1. Mn2Ge2Se3Te (Pm): rev-vdW-DF2 lattice parameter along the a axis 3.987 angstrom, b-axis lattice constant 3.948 angstrom, lattice parameter c 11.27 angstrom, theoretical density 5.797 g/cm³, mean distance to the closest neighbouring atom 2.679 angstrom, conventional unit-cell parameter β 90.54 degrees
2. CoAl2O4 (Fd-3m), +1.2% biaxial strain in the (001) plane: PBEsol net magnetic moment μ 0.00 μB/atom
3. HfS6TiZr, 2D sheet: r2SCAN electron band mass 0.58 mₑ
4. NdOCl (Cmme): PBE lattice parameter along the a axis 5.661 angstrom, b-axis lattice constant 5.696 angstrom, lattice parameter c 6.931 angstrom, theoretical density 5.816 g/cm³, mean distance to the closest neighbouring atom 2.604 angstrom, smallest first-neighbour distance of oxygen 2.338 angstrom
5. ordered Sn0.5Ge0.5C (Cm), (001)-plane biaxial strain: +1%, cell clamped out of plane: r2SCAN calculated Eg (direct) 2.029 eV
6. CoAgCu (Imm2), at 3 GPa: PBEsol lattice parameter along the a axis 2.625 angstrom, b-axis lattice constant 3.548 angstrom, lattice parameter c 8.180 angstrom, theoretical density 10.04 g/cm³, mean distance to the closest neighbouring atom 2.546 angstrom
7. AlSe8V4 (F-43m): SevenNet-0 (machine-learned potential) (remark: without LO-TO splitting) top zone-centre optical mode 315 1/cm
8. NiPtRu2 (P4mm), -1.2% (001) biaxial strain: PBEsol density of electronic states g(E) within roughly 0.2 eV on either side of the Fermi level 1.192 states/eV per atom, average Fermi velocity 3.796 10⁵ m/s, elastic strain energy 5.926 meV atom⁻¹, mean biaxial stress (tension positive) -6.170 GPa
9. O6PbSn2Sr (P-6m2): HSE06@PBE calculated Eg (direct) 4.087 eV
10. Br6SnZn (R-3): PET-OMat-S (machine-learned potential) formation energy from the elements -0.77 eV atom⁻¹
11. MnFe2CoNi8 (Pmm2), +2.4% uniaxial strain along [010]: PW91 net magnetic moment μ 1.30 μB/atom
12. BrGa2P (P-6m2): LDA electron band mass 0.70 mₑ
13. Pb4S3Se2Sn (I4mm), under uniaxial strain of +0.5% in the [100] direction: PET-OMat-S (machine-learned potential) elastic strain energy 0.114 meV atom⁻¹, uniaxial stress (+ tensile, − compressive) 0.246 GPa
14. hcp Mg (P63/mmc): PBE+D3 atomic volume 22.7 A^3/atom [experiment: volume = 23.24 Å³/atom (diffraction)]
15. Mn2OTe (Pmm2): PBEsol net magnetic moment μ 0.00 μB/atom
16. rock-salt GaTe (Fm-3m): LDA density of electronic states g(E) within roughly 0.2 eV on either side of the Fermi level 0.372 states/eV per atom
17. ordered Hf0.5Zr0.5O2 (Pmmn), +0.8% (001) biaxial strain: PBE (remark: doubtful) directional harmonic mean hole mass ⟨1/mh*⟩⁻¹ 1.508 mₑ
18. LaSr (P-6m2): MS2 (remark: doubtful: it includes the strain energy of another functional's geometry) total-energy difference E − E_Cmmm -19.33 meV atom⁻¹
19. beta-tridymite O2Si, pressure: 2 GPa: Vashishta (force field) atomic volume 16.3 A^3/atom [experiment: O2Si (P63/mmc) at ambient pressure: volume = 15.23 Å³/atom (diffraction)]
20. Al4AsP2Sb (Pm): PBE Al-site bond length averaged over the 4 nearest neighbours 2.489 angstrom
21. CSi (I-4m2), +1% (001) biaxial strain: GFN1-xTB (tight binding) calculated VBM–CBM gap 0.00 eV [experiment: unstrained CSi (phase not stated): band gap = 2.3 eV (298 K, one of two polymorphs)]
22. PbS6SrTi2 (P4/mmm), pressure: 2 GPa: LDA calculated VBM–CBM gap 0.00 eV
23. FeLaPtSi2 (I-4m2): r2SCAN (remark: doubtful: it includes the strain energy of another functional's geometry) formation energy from the elements -0.77 eV atom⁻¹
24. Pd2NCl (P42): optB88-vdW calculated VBM–CBM gap 0.00 eV